Calculated properties

tetragonal Ba2ZrTiO6 [#123] (-1% strain applied along the [110] axis) was studied in DFT (PBEsol), where its calculated band gap E_g equals 2.25 eV. In the lab, unstrained Ba2ZrTiO6 (alloy, Pm-3m) shows a band gap of 3.3 eV (diffuse reflectance).
Within MACE-MPA-0 (machine-learned potential), tetragonal Li6S2ClI [#123] is found to have a cell volume per atom of 20.5 Å³/atom.
Within HSE06 hybrid DFT, cubic BeBi3PS4 [#215] is found to have a calculated band gap E_g of 1.13 eV.
Within r2SCAN+rVV10, trigonal Ge2Ga2Te5 [#164] ((0001)-plane biaxial strain: +1%) is found to have a half-trace of the in-plane stress tensor (compression negative) of 0.961 GPa.
tetragonal Ba2FeTaO6 [#123] (nonmagnetic calculation) was studied in DFT (PBE), where its cell volume per atom equals 13.2 Å³/atom.
Within LDA (VWN), a nanosheet of NaGaSe2 is found to have a near-Fermi-level density of states (DOS, window half-width ≈ 0.2 eV) of 1.298 states/eV per atom.
Within DFT (PBEsol), trigonal V6CN2 [#149] (lattice fixed to that of Ta6CN2) is found to have a calculated band gap E_g of 0.00 eV.
Within DFT (PBE), rhombohedral ordered In0.2Al0.8P [#160] (+0.5% strain applied along the [0001] axis) is found to have a hole conductivity effective mass (directional harmonic mean) of 0.385 m_e.
Within GW (G0W0 from LDA), hexagonal NaSnN [#186] is found to have a calculated smallest valence-to-conduction band gap at the same k-point of 1.974 eV.
Within PET-OMat-S (machine-learned potential), PbGe7 [P3m1] is found to have a cell volume per atom of 26.2 Å³/atom.
Within DFT (PBE), tetragonal Fe2Ni [#139] (pressure: 3 GPa) is found to have a cell volume per atom of 11.3 Å³/atom.
orthorhombic ZnCdS2O8 [#38] was studied in DFT (PBEsol), where its effective mass of electrons equals 0.43 m_e.
Within MACE-MPA-0 (machine-learned potential), orthorhombic NaCoCl3 [#63] ((001)-plane biaxial strain: +0.8%) is found to have a cell volume per atom of 20.9 Å³/atom.
Within r2SCAN+rVV10, Sn6C5Ge [P3m1] (remark: doubtful) is found to have a near-Fermi-level density of states (DOS, window half-width ≈ 0.4 eV) of 0.171 states/eV per atom.
Within DFT (PBE), tetragonal ScNbO4 [#115] is found to have a calculated smallest valence-to-conduction band gap at the same k-point of 2.146 eV. In the lab, ScNbO4 (P2/c) shows an optical gap of 4.8 eV (from a fit with excitons, not a Tauc plot, at room temperature, by diffuse reflectance, on a powder).
Within DFT (PBE), a sheet of WMoSe4 (on the lattice of WMoS4) is found to have a calculated band gap E_g of 1.36 eV.